As measured, Sn0.125Ge0.875 (alloy, Fd-3m) has a band gap of 0.46 eV (film, 295 K, photoluminescence peak). With HSE06 hybrid DFT, we obtain for ordered Sn₀.₁₂₅Ge₀.₈₇₅ in No. 215 a calculated minimum direct band gap of 0.13 eV and a calculated electronic band gap E_g with SOC included of 0.00 eV.
With r2SCAN meta-GGA, we obtain for Mg₂AlSi in No. 11 an average Mg Bader charge of 1.53 e, an average Al Bader charge of -0.16 e and an average Si Bader charge of -2.91 e.
With r2SCAN meta-GGA, we obtain for Sr₂Pt₂Al in No. 15 an abs. cross section per particle volume (small sphere in water, 400–700 nm) of 26 μm²/μm³ and an abs. cross section per particle volume (small sphere in water, 700–1350 nm) of 4.7 μm²/μm³.
With r2SCAN meta-GGA, we obtain for Mg₂PtCu in No. 119 a bare Drude plasma energy of 7.18 eV, a minimum Drude plasma frequency over polarization directions of 6.92 eV, a lowest plasmon energy ħω_pl of 9.52 eV, a plasmonic FOM (−Re ε/Im ε) at 633 nm of 1.2, an α_s (opaque sample) of 30 % and a VLT (10 nm film) of 42 %.
Calculations on Sc5Mg2Pd2Pt in P4/mbm with r2SCAN meta-GGA yield a N(E_F) with SOC of 0.63 per eV per atom.
With r2SCAN+rVV10, we obtain for NaAuPaTe₃ in No. 11 an atomic volume of 30.5 Å^3/atom.
Calculations on PdCu₇Zn₄ in No. 2 with r2SCAN meta-GGA yield a Pd 4d electron count per atom (filled states) of 9.6, a Pd 4d-band center vs. E_F (occupied states) of -3.35 eV, a Cu 3d electron count per atom (filled states) of 9.8, a Cu 3d-band center vs. E_F (occupied states) of -3.12 eV, a Zn 3d electron count per atom (filled states) of 10 and a Zn 3d-band center vs. E_F (occupied states) of -7.76 eV.
With r2SCAN+rVV10, we obtain for TlBe₂NpCl₈ in No. 148 an E_hull of 62 meV/atom, a cohesive energy of the solid of 3.98 eV per atom, a D_calc of 4.21 g/cc and a ΔE_f with SOC of -1.818 eV per atom.
With r2SCAN+rVV10, we obtain for RbKIn₂I₄ in No. 10 a main component V_zz of the EFG tensor at Rb of -0.45 ×10²¹ V/m², an EFG asymmetry parameter η at the Rb site of 0.84, an absolute value of eQV_zz/h at the rubidium nucleus of 1.46 MHz, a highest-frequency Rb NQR line of 0.809 MHz, a main component V_zz of the EFG tensor at K of -0.23 ×10²¹ V/m² and an EFG asymmetry parameter η at the K site of 0.58.
Experimentally, PtO2 (P-3m1) has a density of 10.2 g/cm³. Experimentally, PtO2 (Pa-3) has a bulk modulus of 314 GPa. With r2SCAN+rVV10, we obtain for CdI2-type platinum dioxide a shear modulus G of 66.0 GPa, a Young's modulus of elasticity of 162 GPa, a Poisson's ratio of 0.23, a D_calc of 11.1 g/cc, a bulk modulus under hydrostatic loading of 56.2 GPa and a universal anisotropy factor A_U of 7.3.
Calculations on Y₃RuIn₅ in No. 189 with r2SCAN meta-GGA yield a formation energy per atom of -0.57 eV per atom.
With r2SCAN+rVV10, we obtain for AgSbTe in No. 12 an atomic volume of 27.9 Å^3/atom.